First-principles data

WC run on ordered In0.5Al0.5N in R3m, No. 160, P = 6 GPa finished: theoretical smallest direct gap = 0.988 eV [measured: In0.5Al0.5N (alloy, wurtzite, P63mc): optical gap = 2.56 eV (film, sputtered on sapphire, degenerate n-type 10^20-10^21 cm-3, Burstein-Moss shifted)]
revPBE run on beta-quartz SiO2, +3% (10-10) biaxial strain finished: theoretical smallest direct gap = 5.727 eV [measured: unstrained SiO2 (P42/mnm): optical gap = 8.75 eV (single crystal, 290 K, optical absorption threshold)]
PBE run on AlGaInAs3 in P3m1, No. 156, -0.75% strain applied along the [11-20] axis (remark: doubtful: the gap is so narrow that the bands may be crossed or inverted) finished: theoretical smallest direct gap = 0.038 eV
PBEsol0 run on Zn5MgO6 in P-3m1, No. 164, uniaxial [11-20] strain of -3%, laterally clamped finished: theoretical smallest direct gap = 3.576 eV
HSE06@PBE run on ZrCl2, two-dimensional structure finished: theoretical smallest direct gap = 1.163 eV
PBE run on monoclinic WO3 in P2_1/c, No. 14, P = 2 GPa finished: theoretical smallest direct gap = 1.571 eV [measured: WO3 (P21/c) at ambient pressure: smallest direct gap = 3.5 eV (direct optical gap, photoelectrochemical)]
PBEsol run on YLaO2F2 in R3m, No. 160 finished: theoretical smallest direct gap = 4.474 eV
HSE06 run on Mg4S2SeTe in P3m1 finished: theoretical smallest direct gap = 2.219 eV
AM05 run on w-BN, -3% (0001) biaxial strain finished: theoretical smallest direct gap = 7.766 eV [measured: BN (hexagonal (layered), P63/mmc): smallest direct gap = 6.42 eV (film, 300 K, photocurrent excitation spectroscopy)]
HSE06 run on ordered SnS1.75Te0.25 in R3m, No. 160, -1% (0001) biaxial strain finished: theoretical smallest direct gap = 0.868 eV
HSE06 run on GaB2As3 in P3m1, No. 156 finished: theoretical smallest direct gap = 0.527 eV
HSE06@PBE run on Si3N4 in P31c, No. 159, using the Ge3N4 cell parameters finished: theoretical smallest direct gap = 4.677 eV [measured: unstrained Si3N4 (P31c): optical gap = 5.6 eV (powder, diffuse reflectance edge)]
HSE06@PBE run on SnSi5C6 in P3m1, No. 156 finished: theoretical smallest direct gap = 3.367 eV
HSE03 run on AgNa4KSb2 in R-3m, No. 166 finished: theoretical smallest direct gap = 1.425 eV
PBE+U run on TiZrPb2O6 in Fm-3m, No. 225, P = 7.5 GPa finished: theoretical smallest direct gap = 2.523 eV
HSE06@PBE run on NbTaNa2O6 in P4/m, No. 83, +3% equibiaxial strain in (001), other strain components zero finished: theoretical smallest direct gap = 3.734 eV